Calculated properties

Crystal & Space group & Functional & Cell volume per atom [Å³ per atom] & measured \\
\hline
rhombohedral perovskite KNbO3 & - & HSE06 hybrid DFT & 13.0 & KNbO3 (P4mm): volume 12.98 Å³/atom (diffraction) \\
chalcopyrite BeSiAs2 & - & DFT (PBEsol) & 18.9 & - \\
MoRh6Ga & P4/mmm & DFT (PBEsol) & 13.7 & - \\
ordered In0.6Ga0.4P0.8Sb0.2 & Cm & MACE-MPA-0 (machine-learned potential) & 25.9 & - \\
Rh2NiPtGe2 & P-4m2 & vdW-DF2 & 17.0 & - \\
BaLaNiRuO6 & I-4 & r2SCAN meta-GGA & 12.5 & - \\
Li2MgSnSe4 & Pc & DFT (PBEsol) & 25.6 & - \\
ordered FrBr0.4I0.6 & C2/m & PET-MAD-S 1.6 (machine-learned potential) & 56.7 & - \\
Ca2NBr & R-3m & DFT (PBEsol) & 19.9 & - \\
RbMo3Se3 & P6_3/m & r2SCAN meta-GGA & 24.7 & - \\
L12 Pt3Sn & - & DFT (PBEsol) & 16.1 & volume 16.00 Å³/atom (diffraction) \\
Fe11CoB4 & Pm & PET-OMat-S (machine-learned potential) & 9.7 & - \\
Ru5PdGa6 & Immm & r2SCAN meta-GGA & 13.6 & - \\
ordered Sn0.5Si0.375Ge0.125 & P3m1 & GFN1-xTB (tight binding) & 27.5 & - \\
ordered Hf0.5Zr0.25Ti0.25Se2 & P2/m & HSE06+D3 & 24.8 & - \\
Co2Ni3 & I4/mmm & r2SCAN meta-GGA & 10.6 & - \\
SrS2 & C2/c & r2SCAN meta-GGA & 25.7 & - \\
FrZnAs & P-6m2 & PET-MAD-S 1.6 (machine-learned potential) & 32.2 & - \\
Sc5PtIn4 & P4/mmm & r2SCAN meta-GGA & 21.5 & - \\
Cu2ZnGeSe4 & C2 & PBEsol+D3(BJ) & 21.4 & Cu2ZnGeSe4 (I-42m): volume 21.73 Å³/atom (diffraction) \\
AgAu3Sn & Cm & PET-OMat-S (machine-learned potential) & 19.1 & - \\
ordered Cd0.8Hg0.2Se0.2Te0.8 & Cm & DFT (PBEsol) & 32.9 & - \\
Mg2CdSe3 & C2/m & r2SCAN meta-GGA & 21.4 & - \\
SrSeO4 & I4_1/a & r2SCAN meta-GGA & 14.0 & SrSeO4 (P21/c): volume 14.52 Å³/atom (diffraction) \\
SnSi3O8 & P3m1 & r2SCAN meta-GGA & 19.4 & - \\
NbAu2 & Cmmm & HSE12s & 17.1 & NbAu2 (P6/mmm): volume 16.69 Å³/atom (diffraction) \\
MoPt3Cu2 & P4/mmm & optPBE-vdW & 14.6 & - \\
Sr2SH2 & P-3m1 & PET-MAD-S 1.6 (machine-learned potential) & 21.0 & - \\
BaMgLa2O5 & Immm & r2SCAN meta-GGA & 15.5 & - \\
CrZn7Ir & Imm2 & SevenNet-0 (machine-learned potential) & 14.3 & - \\
LaTaO4 & I41/a & SevenNet-l3i5+D3(BJ) (machine-learned potential) & 14.1 & LaTaO4 (Cmc21): volume 13.61 Å³/atom (diffraction) \\
CsMgTlTe2 & C2/m & HSE06 hybrid DFT & 42.2 & - \\